Calculated properties

[GGA-PBEsol] Sc2GeTe [P63/mmc], +3.6% uniaxial strain along [11-20], other dimensions held (remark: without LO-TO splitting): top zone-centre optical mode = 254 1/cm
[GGA-PBEsol] SnInLaSr [F-43m, no. 216]: volume = 30.4 Å³/atom
[HSE] Mg6Ca3Sr2Ba [C2/m, no. 12]: volume = 35.3 Å³/atom
[PET-OMAD-S+D3(BJ) (machine-learned potential)] tetragonal CHN [I4mm]: lowest q = 0 optical phonon frequency ν_opt (minus sign if imaginary) = 219.9 1/cm
[HSE] MgZrZn [P4/nmm] (remark: without LO-TO splitting): top zone-centre optical mode = 233 1/cm
[WC] IrRbS2 [R-3m, no. 166]: hole effective mass mh* harmonically averaged over directions = 0.817 m0
[r²SCAN] TaLiNaCsS4 [I-4, no. 82], at 3 GPa (remark: without LO-TO splitting): top zone-centre optical mode = 448 1/cm
[GGA-PBEsol] InLaSi2 [P-3m1, no. 164]: formation energy from the elements = -0.43 eV atom⁻¹
[r²SCAN] PtHfSi [F-43m, no. 216], at 5 GPa (remark: without LO-TO splitting): top zone-centre optical mode = 276 1/cm
[DFT-LDA] ZnMgO2 [R3m, no. 160], at 5 GPa: theoretical Eg (direct) = 1.747 eV; vs measured: ZnMgO2 (alloy, P63mc): band gap 4.5 eV (film)
[rMS-RPBEl] CuAu-ordered Ga2PAs [P-4m2, no. 115]: theoretical Eg (direct) = 1.211 eV; vs measured: GaP0.5As0.5 (alloy, F-43m): smallest direct gap 2.04 eV (polycrystal, 1e+17 carriers per cm³, 300 K, electroreflectance)
[r²SCAN] CoFeNbSi [F-43m, no. 216]: DOS near EF (about ±0.2 eV) = 0.222 states/eV per atom, avg. Fermi velocity vF = 2.809 10⁵ m/s, spin polarization near the Fermi level = 96.81 %, isotropic shear modulus μ (Hill approximation) = 93.49 GPa, Hill-averaged Young's modulus = 247.5 GPa, C11 = 329.5 GPa
[HSE] Pt5Rh [Cmmm, no. 65], +1.5% biaxial strain in the (010) plane: volume = 15.0 Å³/atom
[HSE] L10 CuAu, +1% uniaxial strain along [110]: theoretical bandgap = 0.00 eV
[HISS] SnBe2GeP2As2 [C2, no. 5]: volume = 19.5 Å³/atom
[LAK] Al3Pd2RuZr3 [P-62m, no. 189] (remark: doubtful: it includes the strain energy of another functional's geometry): formation energy from the elements = -0.69 eV atom⁻¹